DFT results

- orthorhombic ordered Al0.25In0.75P0.5As0.5 (space group #42): PBEsol CBM effective mass 0.05 m_0
- GaAlP2 (space group R3m), neutral P vacancy (next to 1 Al and 3 Ga), 32-atom cell, from the pure elements: PET-OMat-S+D3(BJ) (machine-learned potential) E_form 3.4 eV
- tetragonal Al3Ru2 (space group #139), (001) slab, 7.1 Å film: PBE (remark: doubtful: it includes the strain energy of another functional's geometry) specific surface energy 1.4 J/m²
- 1T-SnSe2 (space group #164), 2D slab, 1 layer: PBE0@PBE electron affinity χ 4.7 eV; vs experimental value: SnSe2 (P-3m1): electron affinity = 5.18 eV (n-type)
- monoclinic ordered Zr0.5Ti0.5O2 (space group #13): WC (remark: doubtful: it includes the strain energy of another functional's geometry) ΔHf -3.3 eV atom⁻¹; vs experimental value: ZrTiO4 (alloy, Pbcn): formation enthalpy = -2024 kJ/mol (298.15 K, oxide-melt solution calorimetry)
- trigonal ordered Sc0.5Ga0.5N (space group #156), (11-20) slab, 10.1 Å film: HSE06 electron affinity χ 2.0 eV
- tetragonal NaBH4 (space group #137): PBEsol+D3(BJ) ΔHf -0.4 eV atom⁻¹; vs experimental value: NaBH4 (Fm-3m): formation enthalpy = -189 kJ/mol (298.15 K, quoted from the HSC 5.1 thermochemical database)
- Ga2SeS (space group P63mc), neutral Se-on-Ga antisite (next to 1 Ga and 3 Se), under -1.5% of biaxial strain in the (0001) plane, 32-atom cell, from the pure elements: LDA (remark: doubtful: it includes the strain energy of another functional's geometry) E_form 2.3 eV
- tetragonal MgNa4Te2Cl2 (space group #139), (100) slab, 8.8 Å film: r2SCAN specific surface energy 0.2 J/m²
- LaCo3Ni2 (space group Cmmm): MACE-MPA-0 (machine-learned potential) cell volume per atom 15 Å³ per atom
- trigonal Al2GaSb3 (space group #156), (11-20) slab, 4.3 Å film: PET-MAD-S 1.6 (machine-learned potential) specific surface energy 0.5 J/m²
- orthorhombic MoWTaP3 (space group #38): PBEsol density of electronic states g(E) within roughly 0.4 eV on either side of the Fermi level 0.403 states/eV per atom
- SiO2 (space group I-4): PBE a 8.839 Å, c 5.060 Å, volumetric mass density 2.019 g/cm3, average nearest-neighbor distance 1.635 Å, minimum atomic pair distance r_min 1.633 Å; vs experimental value: SiO2 (amorphous, fused quartz fiber): density = 2.2 g/cm³
- tetragonal Cr2MgO4 (space group #141), neutral V_O, 28-atom cell: PBEsol net μ_spin per cell 0.000 Bohr magnetons, highest spin magnetic moment among all atomic sites 2.318 Bohr magnetons
- monoclinic ZnInSiN3 (space group #9): PBEsol ΔHf -0.6 eV atom⁻¹
- SnSrP, film with its surfaces parallel to the (100) planes, about 9 Å thick (on the ordered crystal's own axes), with Ga for the outermost Sn: PBEsol workfunction 3.1 eV
- trigonal ZnCdMgO3 (space group #156): PBEsol ΔHf -1.7 eV atom⁻¹
- trigonal Sc3C2F (space group #164), (11-20) slab, 8.3 Å film: vdW-DF2 electron affinity χ 2.6 eV
- tetragonal Ga2Zr3 (space group #127): RPBE (remark: doubtful: it includes the strain energy of another functional's geometry) ΔHf -0.5 eV atom⁻¹
- alpha-quartz GeO2: r2SCAN (remark: doubtful: it includes the strain energy of another functional's geometry) ΔHf -1.7 eV atom⁻¹; vs experimental value: formation enthalpy = -550 kJ/mol, or -1.9 eV/atom (298 K, thermochemical tables)
- MnFe2Ni9 (space group P-3m1): MACE-MPA-0 (machine-learned potential) lowest zone-center optical phonon frequency (negative if imaginary) 127.2 1/cm
- orthorhombic Ti2CN (space group #25), neutral N_i, 32-atom cell: LDA density of electronic states g(E) within roughly 0.4 eV on either side of the Fermi level 0.594 states/eV per atom
- monoclinic ordered TiTa0.5Nb0.5Si4 (space group #8), neutral Nb_Ti, 24-atom cell: PBEsol average outward movement of the atoms coordinating the defect site 0.028 Å, maximum displacement of a host atom from its unrelaxed position 0.041 Å
- monoclinic PdTi3Si4 (space group #6), Bi_Si (site 4 of 4), 25% Bi: r2SCAN density of electronic states g(E) within roughly 0.4 eV on either side of the Fermi level 0.534 states/eV per atom